HfPbN₂ [P4/nmm]; vdW-DF-cx; volume 16.1 Å³ per atom
Zn₄Li₆Sr [P6̄m2]; MACE-MPA-0 (machine-learned potential); volume 19.5 Å³ per atom
In₂Ni₃AgZr₂ [P4̄m2]; DFT-r2SCAN; volume 16.4 Å³ per atom
CClN [I4mm], at 4 GPa; rVV10; volume 17.7 Å³ per atom [measured: CClN (Pmmn) at ambient pressure: volume = 21.63 Å³/atom (diffraction)]
ordered Mg₀.₂₅Cd₀.₇₅Te [I4̄2m], +1.5% biaxial strain in the (110) plane; DFT-PBEsol; volume 34.5 Å³ per atom
tetrafluorobenzene [P2₁/c]; DFT (LDA); volume 10.0 Å³ per atom [measured: volume = 11.81 Å³/atom (173 K, diffraction)]
Al₃AgBa [I4mm]; DFT-HSE06; volume 23.5 Å³ per atom
ZrTi₂SiGe₅ [C2]; DFT-PBEsol; volume 16.0 Å³ per atom
AgCu3Al3 [R3m]; DFT-r2SCAN; volume 14.1 Å³ per atom
AgAl [Cmmm]; SCAN; volume 18.7 Å³ per atom [measured: AgAl (R-3m): volume = 17.18 Å³/atom (diffraction)]
BeTe [F-43m], +1.2% uniaxial strain along [110]; DFT (LDA); volume 21.6 Å³ per atom
WZr₄N₄ [I4/m]; PET-OMAD-S (machine-learned potential); volume 12.4 Å³ per atom